DFT results

crystal	space group	theory	B_0 [GPa]	observed
Gd2Ni2Al intermetallic	Immm, orthorhombic	r²SCAN	91	-
6H-TcBaO3	-	r²SCAN	141	-
potassium vanadium oxide KV6O11	P21, monoclinic	r²SCAN+U	179	-
scandium silver germanide ScAgGe2	P4/mmm, tetragonal	r²SCAN	92	-
HfRuPtGa intermetallic	I-4m2, tetragonal	r²SCAN	211	-
cesium hexachlororhenate	Fm-3m, cubic	r²SCAN+rVV10	16	-
MoOF	P3m1, trigonal	r²SCAN+U+rVV10	72	-
Na8P8O24·6H2O	P-1, triclinic	r²SCAN	34	-
Y3WAl3Ge2	P-62m	r²SCAN	94	-
iridium trioxide	R-3c, rhombohedral	r²SCAN	131	-
calcium lanthanum rhodium germanide CaLaRh4Ge4	P4/mmm, tetragonal	r²SCAN	120	-
Pd2Pt4Au intermetallic	C2/m, monoclinic	r²SCAN	227	-
MgAlO(PO4)	P21/c	r²SCAN	105	-
inverse spinel magnesium orthotitanate	Imma, orthorhombic	r²SCAN	160	Mg2TiO4 (cubic inverse spinel, Fd-3m): bulk modulus 166 GPa (powder, 300 K, high-pressure XRD)
NaHgPO4	Cmcm	r²SCAN	77	-
C15H24CrN3	R3, rhombohedral	r²SCAN+rVV10	12	-